Calculated properties

With PBE, we obtain for Ba4SeS3 (Pm-3m) a speed of sound (longitudinal, polycrystalline) of 4.030 km s⁻¹, a S-wave velocity of the polycrystalline material of 2.312 km s⁻¹ and a Debye temperature from elastic wave velocities of 235.7 K.

Calculations on In4Al2P2As3Sb (P1) with PET-MAD-S 1.6 (machine-learned potential) yield a speed of sound (longitudinal, polycrystalline) of 4.565 km s⁻¹, a S-wave velocity of the polycrystalline material of 2.500 km s⁻¹ and a Debye temperature from elastic wave velocities of 278.4 K.

With GFN1-xTB (tight binding), we obtain for diamond cubic Si (Fd-3m) a speed of sound (longitudinal, polycrystalline) of 8.320 km s⁻¹, a S-wave velocity of the polycrystalline material of 4.712 km s⁻¹ and a Debye temperature from elastic wave velocities of 556.9 K. When it is measured, the longitudinal speed of sound is 9 km/s (cubic), the transverse speed of sound is 5.3 km/s (cubic) and the Debye temperature is 658 K (diamond, below 4 K).

Calculations on NaCl with PET-OMat-S (machine-learned potential) yield a speed of sound (longitudinal, polycrystalline) of 4.532 km s⁻¹, a S-wave velocity of the polycrystalline material of 2.648 km s⁻¹ and a Debye temperature from elastic wave velocities of 307.0 K. When NaCl (Fm-3m) is measured, the longitudinal speed of sound is 4.55 km/s (halite, isotropic polycrystalline average), the transverse speed of sound is 2.603 km/s (rock salt, 295 K, Hill average of measured single-crystal constants, ultrasonic pulse) and the Debye temperature is 321 K (from elastic constants at 4.2 K).

Calculations on GaIn3N3As (Cm) with GFN1-xTB (tight binding) yield a speed of sound (longitudinal, polycrystalline) of 3.718 km s⁻¹, a S-wave velocity of the polycrystalline material of 1.532 km s⁻¹ and a Debye temperature from elastic wave velocities of 196.9 K.

Calculations on Y2MgSe4 (Fd-3m) with PET-OMAD-S (machine-learned potential) yield a speed of sound (longitudinal, polycrystalline) of 4.169 km s⁻¹, a S-wave velocity of the polycrystalline material of 2.043 km s⁻¹ and a Debye temperature from elastic wave velocities of 226.5 K.

With PBEsol+D3, we obtain for zinc-blende InP (F-43m) a speed of sound (longitudinal, polycrystalline) of 4.804 km s⁻¹, a S-wave velocity of the polycrystalline material of 2.549 km s⁻¹ and a Debye temperature from elastic wave velocities of 290.7 K. When it is measured, the longitudinal speed of sound is 5.13 km/s (zincblende, 300 K), the transverse speed of sound is 3.1 km/s and the Debye temperature is 321 K (zincblende, 0 K).

Calculations on GaIn3P4 (P-43m) with MACE-MPA-0 (machine-learned potential) yield a speed of sound (longitudinal, polycrystalline) of 5.032 km s⁻¹, a S-wave velocity of the polycrystalline material of 2.659 km s⁻¹ and a Debye temperature from elastic wave velocities of 301.8 K.

Calculations on W with EAM (force field) yield a speed of sound (longitudinal, polycrystalline) of 5.193 km s⁻¹, a S-wave velocity of the polycrystalline material of 2.869 km s⁻¹ and a Debye temperature from elastic wave velocities of 378.9 K. When W (Im-3m) is measured, the longitudinal speed of sound is 5220 m/s, or 5.22 km/s (298 K, annealed), the transverse speed of sound is 2890 m/s (298 K, annealed) and the Debye temperature is 310 K (approximate value).

Calculations on cubic Ca2Si with PBE yield a speed of sound (longitudinal, polycrystalline) of 5.990 km s⁻¹, a S-wave velocity of the polycrystalline material of 3.560 km s⁻¹ and a Debye temperature from elastic wave velocities of 374.8 K.

With PBEsol, we obtain for CdSe (Fm-3m) a speed of sound (longitudinal, polycrystalline) of 4.067 km s⁻¹, a S-wave velocity of the polycrystalline material of 2.155 km s⁻¹ and a Debye temperature from elastic wave velocities of 254.2 K. In experiments on CdSe (P63mc), the longitudinal speed of sound is 3.68 km/s (polycrystal, 295 K, ultrasonic pulse-echo) and the Debye temperature is 181 K. In experiments on CdSe (hexagonal, class 6mm, P63mc), the transverse speed of sound is 1540 m/s (piezoelectrically stiffened shear mode v4D).

Calculations on MgCdSi2As4 (I-4) with PBEsol yield a speed of sound (longitudinal, polycrystalline) of 4.915 km s⁻¹, a S-wave velocity of the polycrystalline material of 2.615 km s⁻¹ and a Debye temperature from elastic wave velocities of 303.5 K.

Calculations on PbF2 (Fm-3m) with PBEsol yield a speed of sound (longitudinal, polycrystalline) of 3.711 km s⁻¹, a S-wave velocity of the polycrystalline material of 1.740 km s⁻¹ and a Debye temperature from elastic wave velocities of 226.5 K. Measurements on it find a longitudinal speed of sound of 3.407 km/s (fluorite, 298 K, Hill average of single-crystal elastic constants, resonance), a transverse speed of sound of 1.717 km/s (fluorite, 300 K, Hill average of single-crystal elastic constants, ultrasonic pulse) and a Debye temperature of 221.2 K (fluorite, single crystal, 300 K, from elastic constants, from Hill average velocities, ultrasonic pulse).

With PBEsol, we obtain for Y2K2S3O (Pm) a speed of sound (longitudinal, polycrystalline) of 4.930 km s⁻¹, a S-wave velocity of the polycrystalline material of 2.895 km s⁻¹ and a Debye temperature from elastic wave velocities of 334.5 K.

With PBEsol, we obtain for cubic SnSrO3 (Pm-3m) a speed of sound (longitudinal, polycrystalline) of 6.717 km s⁻¹, a S-wave velocity of the polycrystalline material of 3.880 km s⁻¹ and a Debye temperature from elastic wave velocities of 540.7 K.

Calculations on GaAlSbAs (Pm) with PBE+D3(BJ) yield a speed of sound (longitudinal, polycrystalline) of 4.777 km s⁻¹, a S-wave velocity of the polycrystalline material of 2.738 km s⁻¹ and a Debye temperature from elastic wave velocities of 305.7 K.

Calculations on half-Heusler LiCdAs (F-43m) with PBE (remark: doubtful) yield a speed of sound (longitudinal, polycrystalline) of 4.041 km s⁻¹, a S-wave velocity of the polycrystalline material of 2.290 km s⁻¹ and a Debye temperature from elastic wave velocities of 274.2 K.

Calculations on Al4Ga2As2PSb3 (Pm) with PET-OMat-S (machine-learned potential) yield a speed of sound (longitudinal, polycrystalline) of 4.887 km s⁻¹, a S-wave velocity of the polycrystalline material of 2.808 km s⁻¹ and a Debye temperature from elastic wave velocities of 312.4 K.

With PBE, we obtain for Co2Rh (P-3m1) a speed of sound (longitudinal, polycrystalline) of 6.011 km s⁻¹, a S-wave velocity of the polycrystalline material of 3.300 km s⁻¹ and a Debye temperature from elastic wave velocities of 475.2 K.

With PET-OMAD-S (machine-learned potential), we obtain for Al4As3P (Pm) a speed of sound (longitudinal, polycrystalline) of 5.654 km s⁻¹, a S-wave velocity of the polycrystalline material of 3.059 km s⁻¹ and a Debye temperature from elastic wave velocities of 357.0 K.

Calculations on GaIn3P2Sb2 (Fmm2) with PET-MAD-S 1.6 (machine-learned potential) yield a speed of sound (longitudinal, polycrystalline) of 4.158 km s⁻¹, a S-wave velocity of the polycrystalline material of 2.280 km s⁻¹ and a Debye temperature from elastic wave velocities of 247.7 K.

Calculations on Al4GaInN6 (Cm) with PBEsol yield a speed of sound (longitudinal, polycrystalline) of 8.346 km s⁻¹, a S-wave velocity of the polycrystalline material of 4.675 km s⁻¹ and a Debye temperature from elastic wave velocities of 688.9 K.

Calculations on Ga2In3Al3P6As2 (P1) with PET-OMat-S (machine-learned potential) yield a speed of sound (longitudinal, polycrystalline) of 5.434 km s⁻¹, a S-wave velocity of the polycrystalline material of 3.079 km s⁻¹ and a Debye temperature from elastic wave velocities of 355.9 K.

With PBEsol, we obtain for SnGeSi10 (Pm) a speed of sound (longitudinal, polycrystalline) of 7.207 km s⁻¹, a S-wave velocity of the polycrystalline material of 4.246 km s⁻¹ and a Debye temperature from elastic wave velocities of 505.1 K.